As measured, ScPo (P63/mmc) has a volume of 26.50 Å³/atom (diffraction). Calculations on ScPo (P63/mmc) with PBEsol yield an atomic volume of 27.0 Å³/atom.
With PBEsol, we obtain for Co2ZrSi2 (I4/mmm) an atomic volume of 13.1 Å³/atom.
With PBEsol, we obtain for LaAsP (P21/c) an atomic volume of 23.0 Å³/atom.
Calculations on ordered Zr0.5Hf0.5SiBi (P4mm) with PET-OMAD-S (machine-learned potential) yield an atomic volume of 20.8 Å³/atom.
Experimentally, CdS (F-43m) has a volume of 24.81 Å³/atom (diffraction). Calculations on CdS (Cm) with SevenNet-l3i5 (machine-learned potential) yield an atomic volume of 26.2 Å³/atom.
With LDA, we obtain for Nb3Se2 (I4/mmm) an atomic volume of 18.5 Å³/atom.
As measured, Au (P63/mmc) has a volume of 17.77 Å³/atom (diffraction). With r²SCAN, we obtain for 2H-Au an atomic volume of 17.6 Å³/atom.
With optB88-vdW, we obtain for CaRh3Ge2 (P6/mmm) an atomic volume of 17.7 Å³/atom.
With r²SCAN, we obtain for LuCuCoP2 (F222) an atomic volume of 13.7 Å³/atom.
Experiment gives BaTiO3 (R3m) a volume of 12.84 Å³/atom (diffraction). Calculations on BaTiO3 (P21/m) with PET-OMat-S (machine-learned potential) yield an atomic volume of 20.0 Å³/atom.
With PET-OMat-S (machine-learned potential), we obtain for Y5LuRu4Ni2 (I4/mmm) an atomic volume of 19.3 Å³/atom.
As measured, Zn2GeO4 (R-3) has a volume of 13.41 Å³/atom (diffraction). Calculations on willemite-type Zn2GeO4 with r²SCAN yield an atomic volume of 13.3 Å³/atom.
As measured, NaAsS2 (P21/c) has a volume of 23.00 Å³/atom (diffraction). Calculations on NaAsS2 (C2/c) with HSE06 yield an atomic volume of 22.8 Å³/atom.
With MACE-MPA-0 (machine-learned potential), we obtain for Ti12ZnSn3 (Im-3m) an atomic volume of 17.5 Å³/atom.
Calculations on SrAu6Ge (R-3m) with r²SCAN yield an atomic volume of 22.1 Å³/atom.
With PET-MAD-S 1.6 (machine-learned potential), we obtain for BaY3Ru (Pmma) an atomic volume of 34.5 Å³/atom.